With LDA, we obtain for SrCdO2 in Pnma, orthorhombic a calculated bandgap energy of 0.68 eV. Calculations on α-cristobalite GeO2 (+1.5% uniaxial strain along [100]) with optB86b-vdW yield a calculated bandgap energy of 3.50 eV. When unstrained GeO2 (rutile, P42/mnm) is measured, the band gap is 4.68 eV (10 K, optical absorption). Calculations on YPO2S in P3m1, trigonal with LDA yield a calculated bandgap energy of 1.89 eV. Calculations on ZnAl2HfO6 in R3, rhombohedral with r2SCAN+D3(BJ)-ATM yield a calculated bandgap energy of 4.95 eV.